crystal; space group; system; method; remark; bulk modulus [GPa]; measured
KNaSe; P4/nmm; -; DFT (PBEsol); -; 21; -
SrAs2O6; P-31m; -; DFT (PBE); -; 110; -
Mo2CoNiSi2; R-3m; -; PET-OMat-S (machine-learned potential); -; 179; -
SnFCl; P4/nmm; -; AM05; -; 54; -
fcc elemental rhodium; -; -; PET-OMat-S (machine-learned potential); -; 244; bulk modulus 270.4 GPa (measurement temperature between 1 and 300 K)
MnHf; Pm-3m; -; DFT (PBEsol); doubtful; 170; -
Zr2MgCaP4; P4/mmm; -; MACE-MPA-0 (machine-learned potential); -; 91; -
Pd3Hg; Pm-3m; -; DFT (PBE); -; 142; -
ZnCdMg6O8; Cmmm; -; MACE-MPA-0 (machine-learned potential); -; 148; -
NbTi4N5; C2/m; -; PET-OMAD-S (machine-learned potential); -; 271; -
SrAg4P2; R-3m; -; MACE-MPA-0 (machine-learned potential); -; 65; -
InGa4P3As2; R3m; -; PET-OMAD-S (machine-learned potential); -; 69; -
Cu2LiAgTe2; P-3m1; -; PET-OMAD-S (machine-learned potential); -; 59; -
AlAgCaLi; F-43m; -; DFT (PBE); -; 42; -
Pb3GeSe4; P4/mmm; -; DFT-LDA; -; 61; -
MoNbN2; P3m1; -; SevenNet-l3i5 (machine-learned potential); -; 322; -
Nb3TaAs2Sb2; Pmm2; -; SevenNet-l3i5 (machine-learned potential); -; 154; -
Nb4CN2; I4/mmm; -; SevenNet-0 (machine-learned potential); -; 231; -
NbHfCSi; R3m; -; PET-OMAD-S (machine-learned potential); -; 168; -
galena (lead monosulfide); Fm-3m; -; DFT (PBE); -; 53; bulk modulus 62.8 GPa (rocksalt (B1))
MoLaGe3; P6_3/mmc; -; DFT (PBE); -; 104; -
Al2Ga4P3Sb3; P-4m2; -; SevenNet-0 (machine-learned potential); -; 57; -
PtPdTe4O10; P-1; -; rVV10; -; 46; -
beta-trisilicon tetranitride; -; started as P63/m; MACE-MPA-0 (machine-learned potential); -; 239; bulk modulus 259 GPa (single crystal, from elastic constants measured by Brillouin scattering)
ZrSnSr2O6; Pmm2; -; SevenNet-0 (machine-learned potential); -; 137; -
Hf5C4N; R-3m; -; MACE-MPA-0 (machine-learned potential); -; 279; -
Al2TeS; R-3m; -; PET-OMat-S (machine-learned potential); -; 54; -
Ba2LiScO4; P4/mmm; -; SevenNet-0 (machine-learned potential); -; 67; -
NiAgIr6; P-6m2; -; MACE-MPA-0 (machine-learned potential); -; 291; -
gallium monoarsenide; Pa-3; on the lattice of InAs; DFT (PBEsol); -; 20; unstrained GaAs (F-43m): bulk modulus 75.5 GPa (300 K, adiabatic)
NiCo2Fe; I4/mmm; -; SevenNet-l3i5 (machine-learned potential); -; 205; -
α-wolfram; -; -; r2SCAN meta-GGA; -; 332; bulk modulus 310 GPa (bcc, 298 K)